RuPd2NiGe2 (P-4m2)
functional: DFT-PBE
lattice parameter along the a axis: 3.695 Å
c: 6.475 Å
ρ_calc: 9.727 g/cm3
mean nearest-neighbour (NN) spacing: 2.454 Å

rock-salt TiN (Fm-3m)
functional: DFT-PBE
atomic volume: 9.6 Å³ per atom
experimental value: volume = 9.51 Å³/atom (diffraction)

Ge2SbAlSe5 (P3m1)
functional: HSE06@PBE
calculated VBM–CBM gap: 0.63 eV

Sr3HfTiO7 (I4mm), +2.4% biaxial strain parallel to (001)
functional: DFT-r2SCAN
lattice parameter along the a axis: 4.115 Å
c: 20.30 Å
ρ_calc: 5.811 g/cm3
mean nearest-neighbour (NN) spacing: 2.143 Å
shortest Sr nearest-neighbour distance: 2.422 Å
distance from strontium to the furthest atom in its first coordination sphere: 2.921 Å